niobium digermanide [I4/mmm, No. 139], constrained to the WGe2 lattice | DFT (r2SCAN) | nearest-neighbor distance averaged over all atoms: 2.703 angstrom | Nb-site bond length averaged over the 10 nearest neighbours: 2.716 angstrom
Hg2Mn2S3Te [Pm] | MACE-MPA-0 (machine-learned potential) (remark: without LO-TO splitting) | highest Γ-point phonon frequency: 279 1/cm
Se2TeZn3 [Imm2, No. 44] | hybrid DFT (HSE06) | theoretical direct gap Eg,dir: 2.097 eV
Cs2HgTe [Fm-3m, No. 225] | hybrid DFT (HSE06) | theoretical electronic band gap: 2.4 eV
Ni2Sn [Fd-3m] | DFT (LDA) (remark: without LO-TO splitting) | highest Γ-point phonon frequency: 349 1/cm
InPd5 [R32, No. 155] | hybrid DFT (HSE06) (remark: without LO-TO splitting) | highest Γ-point phonon frequency: 202 1/cm
AlAs2In2N [I-4m2, No. 119] | hybrid DFT (HSE06) | isotropic shear modulus μ (Hill approximation): 40.07 GPa | Young's modulus (Voigt–Reuss–Hill average): 103.6 GPa | c11: 150.3 GPa | c12: 38.09 GPa | c13: 64.98 GPa | c33: 113.2 GPa
Ga3As2Sb [Pmn21] | HSEsol | theoretical direct gap Eg,dir: 0.628 eV
LiBaSF [P4/nmm] | DFT (PBEsol) | formation energy from the elements: -2.5 eV/atom
BeCu2SnTe4 [I-4, No. 82], uniaxial strain ∥ [100]: -2.4% | DFT (PBEsol) | average volume per atom: 26 Å^3/atom
NaSbTe2 [P4mm, No. 99] | sX-LDA (remark: doubtful: the gap is so narrow that the bands may be crossed or inverted) | theoretical direct gap Eg,dir: 0.100 eV; vs experiment: NaSbTe2 (alloy, Fm-3m): band gap = 0.47 eV
CMoNTa [Pmm2, No. 25] | DFT (PBEsol) | transverse acoustic velocity vT in polycrystalline form: 4.601 km s⁻¹ | θD^el: 693.5 K
GeSrTe2 [R-3m, No. 166] | DFT (PBEsol) | θD^el: 231.7 K
Hf2O8TaY [I-4m2, No. 119] | DFT (LDA) (remark: doubtful) | average electron effective mass: 1.28 m_e
HfPtSi [F-43m, No. 216], at 10 gigapascals | RS-DDH | theoretical direct gap Eg,dir: 2.576 eV
PdSbSr [P-6m2, No. 187] | r2SCAN-L | density of electronic states g(E) within roughly 0.2 eV on either side of the Fermi level: 0.534 states/eV per atom | average electron speed at the Fermi level: 5.709 10⁵ m/s
AlBIn2N4 [I-4, No. 82], uniaxial strain ∥ [110]: +2% | DD-RSH-CAM | theoretical electronic band gap: 2.6 eV
CdMgO4Zn2 [P-42m, No. 111] | DFT (PBEsol) | formation energy from the elements: -1.6 eV/atom
copper monoselenide [Pmmn, No. 59] | rVV10 | theoretical electronic band gap: 0.0 eV
F6MgPd [R-3, No. 148], constrained to the PdZnF6 lattice | DFT (r2SCAN) | nearest-neighbor distance averaged over all atoms: 1.924 angstrom | Mg-site bond length averaged over the 6 nearest neighbours: 1.992 angstrom
In3Al2P3As2 [Imm2], +1% biaxial strain in the (001) plane | hybrid DFT (HSE06) | longest P–X distance (X = first-shell neighbor): 2.560 angstrom | lattice strain Δd/d0 of the (001) planes: -1.061 %
O4SbTa [Cmc21, No. 36] | r2SCAN+D3(BJ)-ATM | harmonic average of the effective mass of holes over crystal directions: 2.351 m_e
C5Si4Zr [P3m1, No. 156] | GFN1-xTB (tight binding) (remark: without LO-TO splitting) | highest Γ-point phonon frequency: 830 1/cm
CsHgLiS2 [I-4m2, No. 119] | DFT (r2SCAN) | formation energy from the elements: -1.1 eV/atom
GeO4Ti [I-4m2, No. 119], (110) biaxial strain, ε = -1.2% | SevenNet-l3i5 (machine-learned potential) | average volume per atom: 11 Å^3/atom
Mo2Ta3 [R-3m, No. 166] | vdW-DF3-opt2 | density of electronic states g(E) within roughly 0.2 eV on either side of the Fermi level: 0.718 states/eV per atom
AlGa2N4Sc [I-4, No. 82] | DFT (r2SCAN) | average volume per atom: 12 Å^3/atom
Br2ClILi4 [I-4, No. 82] | HISS | theoretical direct gap Eg,dir: 6.124 eV
lutetium niobate [Cmc21, No. 36] | DFT (r2SCAN) | mean clamped-ion dielectric constant: 4.712 | orientationally averaged refractive index in the long-wavelength limit: 2.171
Al2In3P2Sb3 [R3m, No. 160] | DFT (r2SCAN) | cell length a: 4.345 angstrom | c-axis length: 53.14 angstrom | mass density: 4.734 g/cm³ | nearest-neighbor distance averaged over all atoms: 2.587 angstrom | shortest In–neighbor distance in the first coordination shell: 2.563 angstrom | longest In–X distance (X = first-shell neighbor): 2.838 angstrom
MgO4Sc2 [Imma, No. 74] | DFT (PBEsol) | average volume per atom: 12 Å^3/atom
bismuth(III) selenide [P21/m, No. 11], -4.5% biaxial (100) strain at constant perpendicular cell length | hybrid DFT (HSE06) | theoretical direct gap Eg,dir: 1.378 eV | energy difference ΔE with respect to the unstrained lattice: 32.55 meV per atom | mean in-plane normal stress in the tension-positive convention: -3.909 GPa; vs experiment: unstrained Bi2Se3 (tetradymite type, R-3m): band gap = 0.28 eV